Calculated properties

When tetragonal Sc₄ZrNi₂Bi [I4/mcm, no. 140] is calculated with r2SCAN, the volume is 20.5 Å^3/atom.
When TaSb2 [C2/m] is calculated with r2SCAN, the volume is 22.8 Å^3/atom.
When triclinic RbLa₂CuW₄O₁₆ [P1, no. 1] is calculated with HSEsol, the volume is 14.0 Å^3/atom.
We ran r2SCAN on monoclinic ScRe₂O₆ [P2₁/c, no. 14] and found that its volume is 11.1 Å^3/atom.
When orthorhombic KGeON [Pca2₁, no. 29] is calculated with r2SCAN+rVV10, the volume is 15.0 Å^3/atom.
When rhombohedral SnSb₂Te₄ [R-3m, no. 166] is calculated with r2SCAN+rVV10, the volume is 32.7 Å^3/atom. In experiments on SnSb2Te4 (R-3m), the volume is 31.94 Å³/atom (diffraction).
When monoclinic Sn₈TaNb₇O₂₈ [Cm, no. 8] is calculated with r2SCANh, the volume is 14.2 Å^3/atom.
When Na2HgSnS4 [I-4] is calculated with r2SCAN, the volume is 27.0 Å^3/atom.
We ran HSE06 on wurtzite-derived MgGeN₂ and found that its volume is 11.7 Å^3/atom.
When TiNb2C2 [Fddd] is calculated with r2SCAN, the volume is 12.8 Å^3/atom.
We ran r2SCAN on LiNiN [Pmc21] and found that its volume is 12.7 Å^3/atom.
We ran r2SCAN on BaAlF5 [P212121] and found that its volume is 13.4 Å^3/atom. In the lab, it shows a volume of 13.55 Å³/atom (diffraction).
We ran HSEsol on tetragonal Ag₃₂Zr₇TiSe₃₂ [I-42m, no. 121] and found that its volume is 25.1 Å^3/atom.
When monoclinic CuTa₂Te₄ [C2/m, no. 12] is calculated with r2SCAN, the volume is 23.9 Å^3/atom.
When monoclinic Cd₂TeCl₃ [P2₁/c, no. 14] is calculated with r2SCAN+D4, the volume is 28.5 Å^3/atom.
When orthorhombic Ta₂Ni₃S₈ [Pbam, no. 55] is calculated with r2SCAN+rVV10, the volume is 18.2 Å^3/atom. In experiments on it, the volume is 18.10 Å³/atom (diffraction).